When huntite-type GdFe3(BO3)4 is calculated with PBE+D3 (remark: D3 may have made this false), the unit-cell edge length a is 9.610 Å and the c is 7.617 Å. In the lab, it shows a = 9.52, c = 7.544 Å (trigonal huntite type, single crystal, 293 K, hexagonal setting, single-crystal X-ray diffraction).

We ran r²SCAN+rVV10 on cubic CoSe2 [Pa-3] and found that its compressional wave velocity vp is 4.91 km s⁻¹, its shear sound velocity is 2.90 km s⁻¹ and its θ_Debye is 374 K. When it is measured, the Debye temperature is 345 K (calorimetric, low-temperature specific heat).

We ran RPBE on RhAs3 [Im-3] and found that its rigidity modulus μ of the isotropic aggregate is 70.2 GPa, its Young's modulus (isotropic average) is 173 GPa, its isotropic Poisson ratio ν is 0.234, its C11 is 208 GPa, its C12 is 58.7 GPa and its C13 is 58.7 GPa.

We ran MACE-MPA-0 (a learned potential that was trained on PBE), at its own relaxed structure and not DFT's on senarmontite (Sb2O3) and found that its E_form is -1.28 eV per atom. When it is measured, the formation enthalpy is -708.8 kJ/mol (cubic, 298 K).

We ran LAK on Na2CdSnS4 [C2] (on the r2SCAN+rVV10 structure) and found that its calculated E_gap is 2.70 eV.

When V2CAs MAX phase is calculated with GGA-PBEsol, the V spin magnetic moment ms is 0.00 μ_B.

When periclase (MgO) is calculated with r²SCAN0, the optical permittivity ε_opt is 2.84. As measured, MgO (Fm-3m) has an electronic permittivity of 2.95 (rocksalt, single crystal, 295 K, infrared reflectance).

When L12 TaRh3 [Pm-3m] is calculated with r²SCAN, the atomic volume is 14.4 Å^3/atom. In experiments on it, the volume is 14.38 Å³/atom (diffraction).

When CdCl2-type NiCl2 [R-3m] (on the r2SCAN+D3 structure) is calculated with HSE (remark: on the structure from r²SCAN+D3), the optical permittivity ε_opt is 3.59.

We ran GGA-PBE on chalcopyrite ZnSiAs2 and found that its E_form is -0.20 eV per atom. Experiment gives ZnSiAs2 (I-42d) a formation enthalpy of -92.9 kJ/mol.

We ran r²SCAN on MgCu2-type ScAl2 and found that its atomic volume is 18.0 Å^3/atom.

We ran optB88-vdW on α-TiPt and found that its Ti spin magnetic moment ms is 0.00 μ_B.